Computed values

Task: estimate the PET-OMat-S (machine-learned potential) result for intermetallic CoPtNi (space group Imm2).
Answer: volume 13 Å³ per atom

Task: estimate the SCAN result for Ti3Hf2C2N3 (space group Cm).
Answer: density of states within about 0.4 eV of the Fermi level 0.294 states/eV per atom

Q: What does MS2 give for Rb2CdI4 (space group I4/mmm)?
A: The formation energy is -1.2 eV per atom.

Task: estimate the PBE0@PBE result for a sheet of alpha-PbO (space group P4/nmm) (2 layers).
Answer: computed band gap 3.7 eV
As measured, bulk PbO (α, P4/nmm) has a band gap of 1.96 eV (direct).

Q: What does r2SCAN+D3(BJ) give for the (11-20) surface of CdZnTe2 (space group P3m1) (6.6 Å film) (remark: doubtful: it includes the strain energy of another functional's geometry)?
A: The surface energy is 0.4 J/m².

Q: What does PBEsol give for the (1 1 0) surface plane of barium yttrium tantalum oxide Ba₂YTaO₆ (space group Fm-3m) (8.9 Å thick film)?
A: The computed band gap is 2.3 eV.
Measurements on bulk Ba2YTaO6 (Fm-3m) find a band gap of 4.6 eV (powder, diffuse reflectance).

Q: What does r2SCAN+rVV10 give for a nanosheet of molybdenum tin sulfide MoSn₂S₆ (space group C2/m) (1-layer-thick film)?
A: The magnetic moment is 0.2 μB per atom.

Q: What does PBE give for a nanosheet of TaSeS?
A: The mean distance to the nearest neighbour is 2.522 Å, the height between the outermost atoms is 3.484 Å, the lattice constant a is 5.888 Å, the mean distance from S to its 3 nearest neighbours is 2.471 Å and the mean distance from Se to its 3 nearest neighbours is 2.624 Å.

Task: estimate the PBE+D3(BJ) result for the (100) surface of Ga6P3Sb2As (space group C2) (18.4 Å film) (remark: doubtful: it includes the strain energy of another functional's geometry).
Answer: surface energy 0.8 J/m²

Task: estimate the HSE03 result for the titanium sulfide TiS₂ (space group I-42d).
Answer: computed band gap 2.0 eV
Experimentally, TiS2 (P-3m1) has a band gap of 0.2 eV (approximate, degenerate semiconductor).

Task: estimate the SevenNet-0 (machine-learned potential) result for an ordered Zr₀.₅Ti₀.₅O₂(0 0 1) slab (space group P2/c) (5.1 Å thick film).
Answer: surface energy 0.9 J/m²

Task: estimate the HSE06@PBE result for the gallium aluminum phosphide GaAl₂P₃ (space group I-4m2).
Answer: computed band gap 2.3 eV